{"formula": "BaCaSr4In2O2", "sg": "I4/mmm", "xc": "SCAN+rVV10", "volume [Å3/atom]": 27.5}
{"formula": "CsRbTeF6", "sg": "P3", "case": "+0.5% biaxial strain in the (0001) plane", "xc": "PBEsol", "volume [Å3/atom]": 18.9}
{"formula": "BiTeS2", "sg": "C2", "xc": "rVV10", "volume [Å3/atom]": 30.6}
{"formula": "AgTa2", "sg": "I4/mmm", "xc": "AM05", "volume [Å3/atom]": 17.2}
{"formula": "ZrCu2In", "sg": "Fm-3m", "measured": "volume = 16.15 Å³/atom (diffraction)", "xc": "HSE06", "volume [Å3/atom]": 16.5}
{"formula": "tetragonal lead monoxide", "case": "under uniaxial strain of +1.5% in the [001] direction", "measured": "unstrained PbO (P4/nmm): volume = 19.64 Å³/atom (diffraction)", "xc": "r2SCAN+rVV10", "volume [Å3/atom]": 20.1}
{"formula": "SnNbTiHf", "sg": "P4mm", "xc": "PBEsol", "volume [Å3/atom]": 19.0}
{"formula": "Al5CoTi", "sg": "P4/mmm", "xc": "PET-OMat-S (machine-learned potential)", "volume [Å3/atom]": 15.4}
{"formula": "TiLu2MgO6", "sg": "R-3", "xc": "PBEsol", "volume [Å3/atom]": 11.4}
{"formula": "Ti3Zn2Sn", "sg": "P4/mmm", "xc": "r2SCAN+SOC", "volume [Å3/atom]": 16.5}
{"formula": "magnesium acetylide (MgC2)", "sg": "C2/m", "xc": "LDA", "volume [Å3/atom]": 11.4}
{"formula": "AlCu2Ca", "sg": "R-3m", "xc": "PBEsol", "volume [Å3/atom]": 18.8}